Calculations on RbK2FeF5 (P4/mbm) with PBE+U yield a mean atomic volume of 19.0 Å³/atom.
With PET-OMat-S (machine-learned potential), we obtain for In2AlN2Sb (Imm2) a lowest optical-branch frequency at the BZ center (negative for an imaginary mode) of 48.95 1/cm.
Calculations on Mg14SnSb (Amm2) with PBEsol yield an a of 10.08 Å, a unit-cell edge length b of 6.800 Å, a lattice constant c of 10.62 Å, a density ρ of 2.648 g/cc, a mean distance to the closest neighbouring atom of 3.113 Å and a shortest Sn–X distance (X in the first shell) of 3.126 Å.
Calculations on a sheet of WS2 (ε_biax = +0.8% in plane) with HSE06@PBE yield a theoretical band gap of 2.14 eV.
With HSE06, we obtain for RbTiSSe (Pmm2) (cell parameters taken from KTiSSe) a maximum local spin moment of 0.787 μB.
Calculations on Sn4S7Te (P3m1) with PBE+D3(BJ) yield a N(E) within ~0.4 eV of E_F of 0.158 states/eV per atom.
Calculations on wurtzite ZnS (P63mc) with MS2 yield a mean atomic volume of 19.6 Å³/atom. Experiment gives ZnS (P63mc) a volume of 19.81 Å³/atom (diffraction).
With SevenNet-0+D3(BJ) (machine-learned potential), we obtain for stannite Cu2HgGeS4 (I-42m) (+2.25% biaxial strain in the (001) plane) a lowest optical-branch frequency at the BZ center (negative for an imaginary mode) of 41.50 1/cm.
Calculations on cubic double perovskite Ba2YNbO6 ((110) in-plane biaxial strain of +0.75%) with PBEsol yield a mean atomic volume of 15.0 Å³/atom. In the lab, unstrained Ba2YNbO6 (Fm-3m) shows a volume of 14.99 Å³/atom (diffraction).
With rev-vdW-DF2, we obtain for ZrPt2Se6 (P-3m1) ((0001) in-plane biaxial strain of +1.2%) a N(E) within ~0.2 eV of E_F of 0.169 states/eV per atom, an E(ε) − E(0) of 3.008 meV/atom and a mean in-plane stress (negative in compression) of 1.833 GPa.
Calculations on Zn3SeTe2 (P3m1) with PBE yield a m_h* (harmonic average over directions) of 0.177 m_e, a Hill shear modulus of 23.64 GPa, an E_Hill of 60.75 GPa, a stiffness matrix element C11 of 83.22 GPa and a stiffness matrix element C12 of 30.85 GPa.
With r2SCAN+D3(BJ), we obtain for Al4TeSeS2 (P3m1) (under 6 GPa) a relative change in volume ΔV/V_0 of -12.07 %.
Calculations on HfWO5 (I4mm) (under 1.5 GPa) with PBE yield a relative change in volume ΔV/V_0 of -1.197 %.
Calculations on Zr3Nb3CN5 (Cm) with PBEsol yield a theoretical band gap of 0.00 eV.
With r²SCAN, we obtain for Fe2Si5 (P4/mmm) (+3% biaxial strain in the (001) plane) a N(E) within ~0.4 eV of E_F of 0.417 states/eV per atom.
With PBE+SOC, we obtain for L12 TaCo3 (Pm-3m) a N(E) within ~0.2 eV of E_F of 0.907 states/eV per atom and an avg. Fermi velocity v_F of 2.667 10⁵ m/s.